Calculated properties

[LDA] rhombohedral Bi2Se3 (R-3m), sheet, 3 layers: E_vac − E_CBM = 5.29 eV
[revPBE] In5GaTe3Se3, sheet: theoretical bandgap = 1.47 eV
[GGA-PBEsol] TiVO₄ (I-4m2, #119), (100) face, 5.7 Å film: theoretical bandgap = 0.00 eV
[GGA-PBEsol] beta-Ge₃N₄, (0001) face, 4.6 Å film: E_vac − E_CBM = 5.67 eV
[GGA-PBEsol] CrB, (001) slab, about 7 Å thick, with Fe for the outermost Cr: WF = 4.72 eV
[GGA-PBEsol] AlCu (P4/mmm), (110) surface, 9.8 Å film: density of states N(E) averaged over approximately EF ± 0.2 eV = 0.387 states/eV per atom
[PBE+D4] Li₃Ag₂ (P4/mmm, #123), (110) face, 8.9 Å film: WF = 3.40 eV
[GGA-PBEsol] LiTiO2, (001) film, about 8 Å thick, with Fe for the outermost Ti: density of states N(E) averaged over approximately EF ± 0.2 eV = 0.323 states/eV per atom, spin polarisation of the electronic states near the Fermi level = -64.20 %, largest local spin magnetic moment μ_spin = 3.341 μ_B
[GGA-PBEsol] CoNiO3 (R3c) (remark: doubtful: it includes the strain energy of another functional's geometry): ΔHf = -1.02 eV atom⁻¹
[PBE+D3] wurtzite InP: theoretical lowest direct bandgap = 0.532 eV [measured: InP (P63mc): band gap = 1.42 eV (nanostructure, 300 K, photoluminescence)]
[revPBE] awaruite (Ni₃Fe), (111) face, 4.1 Å film: density of states N(E) averaged over approximately EF ± 0.2 eV = 1.185 states/eV per atom, spin polarisation of the electronic states near the Fermi level = -67.17 %, largest local spin magnetic moment μ_spin = 2.923 μ_B
[GGA-PBEsol] β-Ag₂Te, (010) face, 6.6 Å film: mean nearest-neighbor separation = 2.712 Å, height difference between the highest and lowest nuclei in the film = 5.860 Å, shortest interatomic contact = 2.687 Å
[GGA-PBE] trigonal Te (P3121), (0001) surface, 4.0 Å film: surface formation energy = 0.39 J/m2
[GGA-PBEsol] orthorhombic NiGe (Pnma): density of states N(E) averaged over approximately EF ± 0.4 eV = 0.311 states/eV per atom
[GGA-PBE] LiCaMg₂ (P4/mmm, #123), (110) face, 7.7 Å film: WF = 3.08 eV
[PET-OMat-S+D3(BJ) (machine-learned potential)] tetragonal gamma-LiAlO₂, Vac(Al)[0] defect, 32-atom cell, from the pure elements: ΔEf = 13.03 eV
[GGA-PBE] cuprite (Cu₂O), (111) face, 9.8 Å film: E_vac − E_CBM = 4.34 eV [measured: Cu2O (cuprite, Pn-3m): electron affinity = 3.3 eV (approximate)]
[r²SCAN] ordered AlAs₀.₇₅Sb₀.₂₅ (Pmm2, #25): length of lattice vector a = 4.101 Å, cell length b = 8.213 Å, c-axis length = 5.797 Å
[GGA-PBEsol] alpha-quartz GeO₂, (0001) face, 7.6 Å film: E_vac − E_CBM = 5.46 eV
[GGA-PBEsol] 1T-NiTe2 (P-3m1): ΔHf = -0.27 eV atom⁻¹ [measured: formation enthalpy = -21 kcal/mol (298 K)]
[vdW-DF] OsRuB₄ (Pmm2, #25), (110) face, 4.9 Å film: WF = 5.26 eV
[GGA-PBEsol] Si₂CGe (P6₃mc, #186), Vac(Si)[0] defect (3-fold site), 32-atom cell: density of states N(E) averaged over approximately EF ± 0.4 eV = 0.194 states/eV per atom
[r²SCAN] GaAs (R-3m, #166), Asᵢ[0] defect, 28-atom cell: maximum host-atom displacement = 1.321 Å
[GGA-PBE] Ba₃In₂O₆ (I4/mmm, #139), (101) face, 8.2 Å film: E_vac − E_CBM = 3.05 eV
[GGA-PBE] KVSe₂ (C2/c, #15), (001) face, 10.4 Å film: density of states N(E) averaged over approximately EF ± 0.2 eV = 0.831 states/eV per atom
[PET-OMAD-S+D3(BJ) (machine-learned potential)] ordered Sc₀.₅Ga₀.₅N (P3m1, #156), (11-20) face, 10.1 Å film: surface formation energy = 1.82 J/m2
[GGA-PBEsol] La₂C₂IBr, atomically thin sheet: WF = 4.72 eV
[SevenNet-l3i5 (machine-learned potential)] ordered Ge₀.₅Sn₀.₅O₂ (Cmmm, #65): ΔHf = -1.58 eV atom⁻¹
[r²SCAN] Sr₂ZrRuO₆ (I4/m, #87): density of states N(E) averaged over approximately EF ± 0.4 eV = 0.232 states/eV per atom, spin polarisation of the electronic states near the Fermi level = -99.28 %, largest local spin magnetic moment μ_spin = 1.128 μ_B
[MACE-MPA-0+D3(BJ) (machine-learned potential)] alpha-alane (AlH₃), (11-20) face, 6.6 Å film: surface formation energy = 0.85 J/m2
[LDA] Rh₆B₂Sn₅ (P-62m, #189), C(B) defect (site 1 of 2), 1 in 4: density of states N(E) averaged over approximately EF ± 0.4 eV = 0.327 states/eV per atom
[GGA-PBEsol] ordered Ge₀.₂₅Si₀.₇₅ (R-3m, #166), Si(Ge)[0] defect, 32-atom cell, Si-rich: ΔEf = 2.48 eV